Calculated properties

At the PET-OMat-S (machine-learned potential) level, CdPbSSe (space group No. 160) shows a lowest zone-center optical phonon frequency (negative if imaginary) of 24.61 cm-1.
At the DFT (PBEsol) level, TiNbGe2 (space group No. 38) shows a lowest zone-center optical phonon frequency (negative if imaginary) of 89.59 cm-1.
According to DFT (r2SCAN), Ca2AuAs (space group Fm-3m) (+3% biaxial strain in the (110) plane) has a lowest zone-center optical phonon frequency (negative if imaginary) of 50.23 cm-1.
At the DFT (PBEsol) level, SiC7 (space group P-43m) (+0.8% biaxial strain in the (001) plane) shows a lowest zone-center optical phonon frequency (negative if imaginary) of 519.4 cm-1.
At the DFT (r2SCAN) level, AlSb (space group F-43m) (-1.6% uniaxial strain along [110]) shows a lowest zone-center optical phonon frequency (negative if imaginary) of 314.6 cm-1 and a mean clamped-ion dielectric constant of 10.17. As measured, unstrained AlSb (F-43m) has an electronic permittivity of 10.2 (optical dielectric constant).
According to DFT (PBEsol), Ga2Al2SnO8 (space group C2/m) has a lowest zone-center optical phonon frequency (negative if imaginary) of 126.8 cm-1, a mean clamped-ion dielectric constant of 3.626 and a static refractive index n(0) averaged over directions of 1.904.
According to PBE+D3(BJ), MgGeN2 (space group No. 156) (-2.25% biaxial strain in the (0001) plane, other dimensions held) has a lowest zone-center optical phonon frequency (negative if imaginary) of 147.5 cm-1.
According to DFT (PBE), SrHfMoO6 (space group F-43m) has a lowest zone-center optical phonon frequency (negative if imaginary) of -75.55 cm-1 and a mean clamped-ion dielectric constant of 6.063.
At the DFT (PBEsol) level, ilmenite-type KSbO3 shows a lowest zone-center optical phonon frequency (negative if imaginary) of 130.5 cm-1, a mean clamped-ion dielectric constant of 3.232, a static refractive index n(0) averaged over directions of 1.798 and a double refraction (n_e − n_o) of -0.189.
At the WC level, ordered Cd0.5Hg0.5Se (space group No. 115) (-0.5% biaxial strain in the (001) plane) shows a lowest zone-center optical phonon frequency (negative if imaginary) of 25.23 cm-1.
According to PET-OMat-S (machine-learned potential), cubic KTaO3 (-2% biaxial strain in the (001) plane) has a lowest zone-center optical phonon frequency (negative if imaginary) of -141.9 cm-1.
According to PET-OMat-S (machine-learned potential), TiTaNb2Ir8 (space group No. 160) has a lowest zone-center optical phonon frequency (negative if imaginary) of -99.11 cm-1.
At the DFT (PBEsol) level, cubic CdF2 shows a lowest zone-center optical phonon frequency (negative if imaginary) of 223.2 cm-1, a mean clamped-ion dielectric constant of 2.867, a static refractive index n(0) averaged over directions of 1.693 and a double refraction (n_e − n_o) of 0.000. In the lab, CdF2 (Fm-3m) shows an electronic permittivity of 2.4 and a refractive index of 1.56 (at 589 nm, 298 K).
According to SevenNet-l3i5 (machine-learned potential), rock-salt HfC (space group No. 225) (+1.5% uniaxial strain along [001]) has a lowest zone-center optical phonon frequency (negative if imaginary) of 265.3 cm-1.
According to MACE-MPA-0 (machine-learned potential), WIr2Al (space group No. 225) has a lowest zone-center optical phonon frequency (negative if imaginary) of -40.70 cm-1.
At the CHGNet 0.3.0 (machine-learned potential) level, hexagonal WN (space group No. 187) (+1% biaxial strain in the (0001) plane) shows a lowest zone-center optical phonon frequency (negative if imaginary) of 265.5 cm-1.